Compound & Symmetry & System & measured & Functional & Remark & Average electron effective mass [m0] \\
\hline
Sn$_{2}$TiS$_{6}$ & - & freestanding sheet, under an in-plane biaxial strain of +2.25% & - & PBE & doubtful: the k-points may have missed a band edge, or a crossing of bands & 0.97 \\
HgPbS$_{2}$ & R3m & - & - & revPBE+D3(BJ) & - & 0.23 \\
In4GaP5 & Imm2 & -2.4% uniaxial strain along [001] & - & PBEsol & - & 0.06 \\
Al2TeSe & R3m & - & - & PBE+D3 & - & 0.40 \\
cubic strontium titanate & Pm-3m & pressurized to 6 GPa & SrTiO3 (Pm-3m): electron mass 1.5 mₑ (a cyclotron mass, at a low temperature, by quantum oscillations, on electron-doped single crystals) & TASK & - & 0.62 \\
PbCdCs$_{2}$Br$_{6}$ & Fm-3m & (001) in-plane biaxial strain of -2% & - & PBEsol & - & 0.26 \\
Ba$_{2}$AlNbO$_{6}$ (barium aluminum niobate) & P4/mmm & - & - & PBE & doubtful & 0.43 \\
Sb$_{2}$Te$_{3}$ (antimony telluride) & Pnma & - & - & TPSS & - & 0.20 \\
ZrSi$_{2}$C$_{3}$ & P3m1 & - & - & LDA & doubtful & 0.60 \\
PbWO$_{4}$ & Pnna & - & - & PBEsol & - & 3.08 \\
cubic perovskite potassium nickel trifluoride & Pm-3m & +2.4% [110] uniaxial strain, lateral dimensions fixed & - & PBE & doubtful & 2.30 \\
InGa2AlO6 & R3 & - & - & RPBE & - & 0.26 \\
MoSeTe & - & freestanding sheet & - & GLLB-SC & - & 0.59 \\
B1 zinc oxide & - & (001) in-plane biaxial strain of +0.8% & unstrained ZnO (wurtzite, P63mc): electron mass 0.28 m_e (isotropic) & RPBE & - & 0.20 \\
γ-HAlO$_{2}$ & Cmc2$_{1}$ & +1.6% equibiaxial strain in (010), other strain components zero & - & mBJ & - & 0.46 \\
AlSc$_{2}$N$_{3}$ & Immm & +1% equibiaxial strain in (001), other strain components zero & - & r2SCAN & doubtful & 0.35 \\